Simulation summary

## Ag1 Ba1 Bi1 Sr1 (space group F-43m), +4.5% biaxial strain in the (111) plane, other dimensions held
HSE06 results
remark: without LO-TO splitting
highest-frequency Γ mode without LO–TO splitting: 91 1/cm

## Al1 N2 Nb4 Si1 (space group P-6m2)
LDA results
density of states N(E) averaged over approximately EF ± 0.2 eV: 0.396 states/eV per atom

## As1 Hf1 P1 (space group P4/nmm)
PET-MAD-S 1.6 (machine-learned potential) results
formation energy from the elements: -0.9 eV/atom

## NiRh2 (space group Immm)
PBEsol results
bulk modulus K: 274 GPa

## TiOs2Ge (space group Fm-3m)
HISS results
mean atomic volume: 14 Å^3/atom

## F6 K1 Li1 Pt1 (space group P312)
LDA results
computed Eg (direct): 2.687 eV

## Ca1 S1 (space group P6_3/mmc), +1% uniaxial strain along [11-20], other dimensions held
LDA results
computed Eg (direct): 2.605 eV
measured: unstrained Ca1 S1 (Fm-3m): smallest direct gap 5.3 eV

## SnTiTe4 (space group P2/m)
rVV10 results
density of states N(E) averaged over approximately EF ± 0.4 eV: 0.681 states/eV per atom
highest Γ-point phonon frequency of the simulation cell: 221.1 1/cm

## Bi1 Pb2 Sr1 (space group P4/mmm)
HSE06 results
⟨vF⟩: 6.723 10⁵ m/s

## RbAgF6 (space group R-3m), at 1.5 GPa
r2SCAN results
length of lattice vector a: 7.589 Å
length of lattice vector c: 7.319 Å
density ρ: 4.194 g/cm^3
mean NN distance: 2.010 Å
average distance from the Rb site to its 12 nearest neighbors: 2.911 Å

## Bi3AlSe6 (space group R3m)
rVV10 results
lowest zone-centre optic mode frequency (negative when imaginary): 18.55 1/cm

## Ir1 Na1 Te2 (space group P6_3/mmc), +0.75% biaxial strain in the (0001) plane
LDA results
mean atomic volume: 25 Å^3/atom

## Bi1 I1 Zn1 (space group Cmcm)
HSE06+D3(BJ) results
mean atomic volume: 34 Å^3/atom

## Ge3 O8 Zn2 (space group C2/m)
rigid-ion Morse (force field) results
bulk modulus K: 165 GPa

## H1 K2 Rb1 Te1 (space group P4/mmm)
r2SCAN results
length of lattice vector a: 5.407 Å
length of lattice vector c: 5.503 Å
density ρ: 3.017 g/cm^3
mean NN distance: 2.937 Å
average distance from Rb to its 2 nearest neighbors: 2.751 Å

## Ag3Sb (space group Pmmn), +1.5% biaxial strain in the (010) plane
MS0 results
mean atomic volume: 19 Å^3/atom
measured: unstrained Ag3Sb (Pmmn): volume 19.03 Å³/atom (diffraction)

## ordered Ta1.5Nb0.5Cr (space group P4/mmm)
MS-PBEl results
mean atomic volume: 16 Å^3/atom

## ordered In0.2Al0.8P (space group R3m)
rev-vdW-DF2 results
average electron effective mass: 0.34 m_0

## F1 Li1 O4 S1 Zn1 (space group C2/c)
GW (G₀W₀@r2SCAN) results
computed Eg (direct): 7.899 eV

## Hf2 Pt9 Ti1 (space group P-3m1)
MACE-MPA-0 (machine-learned potential) results
mean atomic volume: 16 Å^3/atom

## O5 Pb1 Sr4 (space group I4)
RS-DDH results
computed Eg (direct): 4.776 eV

## Bi1 Li1 O6 Ti2 (space group P4mm)
LDA+U results
remark: doubtful: it relaxed to a cell whose proportions differ from the given one's by over 8%
computed Eg (direct): 3.107 eV

## Cs1 F7 Lu1 Y1 (space group Amm2)
r2SCAN+D3(BJ) results
lowest zone-centre optic mode frequency (negative when imaginary): 52.16 1/cm
ε∞ (isotropic average): 2.231
n∞ (orientational average): 1.494

## As4 Mg2 Si1 Sn1 (space group I-4)
LDA results
hole effective mass mh* harmonically averaged over directions: 0.246 m_0

## P1 Pt5 Ti1 (space group P4/mmm)
HSE06 results
mean atomic volume: 15 Å^3/atom

## As1 Bi1 Ca1 Sr1 Zn1 (space group Cmc2_1)
PBEsol+D3(BJ) results
remark: doubtful: it includes the strain energy of another functional's geometry
E_mix (ref. SrCaZnAs2 and SrCaZnBi2, both Cmc21): -2.232 meV per atom

## Sb1 Te2 (space group C2/m)
PBEsol results
remark: without LO-TO splitting
highest-frequency Γ mode without LO–TO splitting: 156 1/cm

## Au3 Mg1 Mo2 (space group P4/mmm)
SevenNet-l3i5 (machine-learned potential) results
remark: without LO-TO splitting
highest-frequency Γ mode without LO–TO splitting: 281 1/cm

## Au1 Cu4 Sn1 (space group F-43m)
HSE06 results
computed bandgap energy: 0.0 eV

## Al2 N3 P3 Si2 Sr2 (space group P1)
PET-OMAD-S (machine-learned potential) results
speed of sound (shear waves, polycrystal): 3.993 km s⁻¹
θD^el: 517.7 K

## As5 Ga6 Sb1 (space group Pmm2)
B3PW91 results
computed bandgap energy: 1.3 eV

## Bi1 La1 O6 Rh1 (space group P312)
r2SCAN results
remark: without LO-TO splitting
highest-frequency Γ mode without LO–TO splitting: 647 1/cm